How well do first-principles methods describe C6H8AuCl5N4 (C2/c)?

### Volume
| source | value | notes |
|---|---|---|
| r2SCAN+rVV10 | 13.54 Å³/atom | calculated |
| experiment | 14.07 Å³/atom | 213 K, diffraction |